Calculated properties

| Compound | Space group | System | experiment | Theory | Remark | Result |
|---|---|---|---|---|---|---|
| Nb2TiVS8 | Cm | +3% (001) biaxial strain | - | GGA-PBEsol | - | D(E) averaged from about 0.4 eV below to about 0.4 eV above EF 0.483 states/eV per atom; electron spin polarization in an energy window around EF 24.94 %; highest spin moment of any atom 0.979 μ_B; energy difference ΔE with respect to the unstrained lattice 18.55 meV atom⁻¹; average in-plane normal stress (+ tensile, − compressive) 4.506 GPa |
| HfNiSi2 | Pmn2_1 | - | - | CHGNet 0.3.0 (machine-learned potential) | - | mean atomic volume 14.3 Å³ per atom |
| CrP | I4/mmm | - | CrP (Pnma): volume = 12.47 Å³/atom (diffraction) | GGA-PBE | - | mean atomic volume 14.5 Å³ per atom |
| SnAsGe2 | Pmm2 | - | - | revPBE | - | D(E) averaged from about 0.2 eV below to about 0.2 eV above EF 0.392 states/eV per atom; average electron speed at the Fermi level 9.565 10⁵ m/s |
| TiAlI6 | R3 | - | - | rVV10 | doubtful: the gap is so narrow that the bands may be crossed or inverted | calculated band-gap energy 0.06 eV |
| Pt3Zn3SnSb | Pmm2 | +0.75% (100) biaxial strain | - | PET-MAD-S 1.6 (machine-learned potential) | doubtful: it relaxed to a cell whose proportions differ from the given one's by over 8% | energy difference ΔE with respect to the unstrained lattice 0.631 meV atom⁻¹; average in-plane normal stress (+ tensile, − compressive) 0.810 GPa |
| RuCoSi4 | P4/mmm | at 8 GPa | - | LDA | - | mean atomic volume 12.9 Å³ per atom |
| alpha-potassium tetrahydroborate | F-43m | uniaxially strained by +2% along [110] | unstrained KBH4 (P42/nmc): volume = 12.01 Å³/atom (diffraction) | r²SCAN | - | mean atomic volume 12.2 Å³ per atom |
| K2NaGaAs2 | Ibam | -3% (001) biaxial strain | - | WC | - | calculated band-gap energy 1.05 eV |
| HfVO4 | Pmc2_1 | uniaxially strained by +0.5% along [001] | - | r²SCAN | - | D(E) averaged from about 0.4 eV below to about 0.4 eV above EF 0.140 states/eV per atom; electron spin polarization in an energy window around EF 98.18 %; highest spin moment of any atom 1.060 μ_B |
| YAl7N8 | P4/mmm | at 4.5 GPa | - | GGA-PBEsol | - | mean atomic volume 9.2 Å³ per atom |
| CsCl-type iron monosilicide | - | - | FeSi (P213): density = 6.1 g/cm³ (300 K); FeSi (Pm-3m): a = 2.77 Å (film, X-ray diffraction) | GGA-PBEsol | - | mass density 6.847 g/cm3; average nearest-neighbor distance ⟨dNN⟩ 2.365 Å; lattice parameter a 2.730 Å; shortest Fe–X distance (X any atom) 2.365 Å |
| In2GaAs3 | Cc | - | - | GGA-PBE | - | E_form -0.27 eV/atom |
| SrPbF4 | P4/nmm | - | - | PBE+D3(BJ) | - | mass density 6.171 g/cm3; average nearest-neighbor distance ⟨dNN⟩ 2.350 Å; lattice parameter a 4.524 Å; lattice constant c 9.751 Å; mean distance between the strontium site and the 4 closest atoms 2.506 Å |
| Rb5NaSe3 | P-62m | - | - | PET-MAD-S 1.6 (machine-learned potential) | - | E_form -1.12 eV/atom |
| Cs2LiMnC6N6 | Fm-3m | uniaxially strained by -1% along [110] | - | SevenNet-0 (machine-learned potential) | - | energy difference ΔE with respect to the unstrained lattice 0.012 meV atom⁻¹; longitudinal stress in uniaxial tension (+) or compression (−) -0.037 GPa |
| BeZn3Te4 | Cm | - | - | PBE0@PBE | - | calculated minimum direct energy gap 3.141 eV |
| InAl2N3 | P3m1 | with the lattice vectors of GaAl2N3 | - | HSE06@PBE | - | calculated minimum direct energy gap 2.661 eV |
| Al3InP4 | Amm2 | uniaxially strained by +1.5% along [100] | - | GFN1-xTB (tight binding) | - | mean atomic volume 22.9 Å³ per atom |
| PbSnPBi | R3m | - | - | MACE-MPA-0 (machine-learned potential) | - | E_form 0.22 eV/atom |
| In3PAs2 | I-4m2 | -1.5% (001) biaxial strain | unstrained In3PAs2 (alloy, F-43m): band gap = 0.7 eV (0 K, transmission edge and photoluminescence) | GGA-PBEsol | - | calculated band-gap energy 0.00 eV |
| rock-salt indium(III) nitride | - | - | InN (P63mc): volume = 15.39 Å³/atom (diffraction) | r²SCAN | - | mean atomic volume 12.6 Å³ per atom |
| InGaN2 | Pmc2_1 | uniaxial strain ∥ [010]: +1.5%, transverse dimensions constant | - | PET-MAD-S 1.6 (machine-learned potential) | - | min. optical phonon freq. at Γ (imag. as negative) 92.33 cm-1 |
| GaB3N2As2 | P3m1 | with the lattice vectors of GaB3N2P2 | - | GGA-PBEsol | - | average nearest-neighbor distance ⟨dNN⟩ 1.793 Å; mean distance between the arsenic site and the 4 closest atoms 1.945 Å |